Calculated properties

Q: What does DFT-PBEsol give for BaSrCuO2Se (space group I4/mmm) (+0.5% equibiaxial strain in (001)) (remark: without LO-TO splitting)?
A: The highest zone-center phonon frequency is 473 cm-1.

Q: What does DFT-r2SCAN give for CdLaAg2 (space group R-3m) (remark: without LO-TO splitting)?
A: The highest zone-center phonon frequency is 134 cm-1.

Q: What does EAM (force field) give for Ta3Ag (space group Pm-3n) (remark: without LO-TO splitting)?
A: The highest zone-center phonon frequency is 200 cm-1.

Task: estimate the HSE06+D3(BJ) result for ZnBiBr (space group Cmcm) (remark: without LO-TO splitting).
Answer: highest zone-center phonon frequency 201 cm-1

Q: What does MACE-MPA-0 (machine-learned potential) give for WVRh6 (space group P-6m2) (remark: without LO-TO splitting)?
A: The highest zone-center phonon frequency is 244 cm-1.

Task: estimate the DFT-PBEsol result for TaPtAl (space group F-43m) (remark: without LO-TO splitting).
Answer: highest zone-center phonon frequency 292 cm-1

Q: What does DFT-PBEsol give for Rb2PdHg2Cl8 (space group C2/m) (remark: without LO-TO splitting)?
A: The highest zone-center phonon frequency is 341 cm-1.

Task: estimate the DFT-PBEsol result for D022 VNi3 (-0.75% equibiaxial strain in (001)) (remark: without LO-TO splitting).
Answer: highest zone-center phonon frequency 288 cm-1

Task: estimate the DFT-r2SCAN result for ZrTiTa4Mo6 (space group C2/m) (under 5 GPa pressure) (remark: without LO-TO splitting).
Answer: highest zone-center phonon frequency 261 cm-1

Task: estimate the DFT-PBEsol result for HgZn2Te3 (space group P3m1) (+1.2% shear, axes [1-100] and [11-20]) (remark: without LO-TO splitting).
Answer: highest zone-center phonon frequency 185 cm-1

Q: What does PET-OMat-S (machine-learned potential) give for In4GaAs2Sb3 (space group R3m) (remark: without LO-TO splitting)?
A: The highest zone-center phonon frequency is 202 cm-1.

Q: What does Stillinger-Weber (force field) give for Cd3Hg2Zn3S8 (space group P3m1) (remark: without LO-TO splitting)?
A: The highest zone-center phonon frequency is 446 cm-1.

Task: estimate the DFT-r2SCAN result for ScGa2N3 (space group Cmc2_1) (remark: without LO-TO splitting).
Answer: highest zone-center phonon frequency 718 cm-1

Task: estimate the SevenNet-0 (machine-learned potential) result for ZnAl3 (space group I4/mmm) (remark: without LO-TO splitting).
Answer: highest zone-center phonon frequency 220 cm-1

Q: What does BLYP give for Ba2MgS2Cl2 (space group I4/mmm) (remark: without LO-TO splitting)?
A: The highest zone-center phonon frequency is 321 cm-1.

Q: What does PET-OMat-S (machine-learned potential) give for Al2LaInSi (space group I4mm) (remark: doubtful: it relaxed to a cell whose proportions differ from the given one's by over 8%; without LO-TO splitting)?
A: The highest zone-center phonon frequency is 294 cm-1.

Q: What does MACE-MPA-0 (machine-learned potential) give for Nb5Mo (space group Cmmm) (-3.6% uniaxial deformation along [010]) (remark: without LO-TO splitting)?
A: The highest zone-center phonon frequency is 226 cm-1.

Q: What does DFT-PBEsol give for YLiSe2 (space group P-3m1) (remark: without LO-TO splitting)?
A: The highest zone-center phonon frequency is 340 cm-1.

Task: estimate the DFT-r2SCAN result for Co6Zn3Si2Ge (space group Cmmm) (-2% equibiaxial strain in (001)) (remark: without LO-TO splitting).
Answer: highest zone-center phonon frequency 393 cm-1

Q: What does r2SCAN+D3(BJ)-ATM give for Ca3CdO4 (space group Pmmm) (-1% equibiaxial strain in (001)) (remark: without LO-TO splitting)?
A: The highest zone-center phonon frequency is 473 cm-1.

Task: estimate the DFT-r2SCAN result for 4H-silver (-1.2% uniaxial deformation along [11-20]) (remark: without LO-TO splitting).
Answer: highest zone-center phonon frequency 168 cm-1

Q: What does DFT-PBEsol give for K2HgPbO4 (space group P2/m) (remark: without LO-TO splitting)?
A: The highest zone-center phonon frequency is 446 cm-1.

Task: estimate the MACE-MPA-0 (machine-learned potential) result for LaCu2Si (space group R-3m) (lattice parameters set to LaNi2Si values) (remark: without LO-TO splitting).
Answer: highest zone-center phonon frequency 332 cm-1

Task: estimate the PET-OMat-S (machine-learned potential) result for Zr5NbAu2 (space group P-4m2) (remark: without LO-TO splitting).
Answer: highest zone-center phonon frequency 236 cm-1

Q: What does DFT-PBEsol give for CaLaSe2 (space group R-3m) (remark: without LO-TO splitting)?
A: The highest zone-center phonon frequency is 200 cm-1.

Task: estimate the DFT-PBEsol result for TiAgNiAl (space group F-43m) (remark: without LO-TO splitting).
Answer: highest zone-center phonon frequency 276 cm-1

Task: estimate the SevenNet-0 (machine-learned potential) result for BaNbP2O8 (space group C2/m) (remark: without LO-TO splitting).
Answer: highest zone-center phonon frequency 1062 cm-1

Task: estimate the DFT-r2SCAN result for Ba3CaTe4 (space group Cmmm) ((001)-plane biaxial strain: +2%, cell clamped out of plane) (remark: without LO-TO splitting).
Answer: highest zone-center phonon frequency 147 cm-1

Task: estimate the DFT-HSE06 result for magnesium metaphosphate (space group P-31m) (remark: without LO-TO splitting).
Answer: highest zone-center phonon frequency 934 cm-1

Experiment gives CsI (Pm-3m) at ambient pressure a highest zone-centre phonon of 63.71 cm⁻¹ (measured phonon dispersion).
Task: estimate the DFT (LDA) result for B2 cesium iodide (under 1 GPa pressure) (remark: without LO-TO splitting).
Answer: highest zone-center phonon frequency 78 cm-1

Task: estimate the DFT-HSE06 result for HfCu4Pt (space group F-43m) (remark: without LO-TO splitting).
Answer: highest zone-center phonon frequency 342 cm-1

Q: What does PET-MAD-S 1.6+D3(BJ) (machine-learned potential) give for Sc3Y2GaN6 (space group P-6m2) (remark: without LO-TO splitting)?
A: The highest zone-center phonon frequency is 761 cm-1.